Computed values

strontium magnesium zinc nitride SrMgZnN2 (space group P3m1)
functional: r²SCAN
static dielectric constant: 16.9

CaYAlO4 (space group I4mm)
functional: r²SCAN
static dielectric constant: 23.7
experiment: CaYAlO4 (phase not stated): static permittivity = 20 (77 K, at 5 GHz)

orthorhombic MgSiN2 (space group Pna21)
functional: r²SCAN
static dielectric constant: 8.3
experiment: static permittivity = 9.5 (powder)

copper cadmium titanium selenide Cu2CdTiSe4 (space group Pmn2_1)
functional: HSEsol
static dielectric constant: 11.8

CrTaO4 (space group P2/c)
functional: r2SCAN+U, with HSE06's ε∞
static dielectric constant: 19.6
experiment: CrTaO4 (P42/mnm): static permittivity = 9.7 (ceramic, at 4 GHz)

LuCdF5 (space group P21/c)
functional: PBE0
static dielectric constant: 11.6

barium lanthanum titanium oxide BaLa4Ti4O15 (space group P-3)
functional: r²SCAN
static dielectric constant: 66.8
experiment: BaLa4Ti4O15 (phase not stated): static permittivity = 46.3 (ceramic, at 5.15 GHz)

BiAsO3 (space group P2_1/c)
functional: r2SCAN+D4
static dielectric constant: 19.1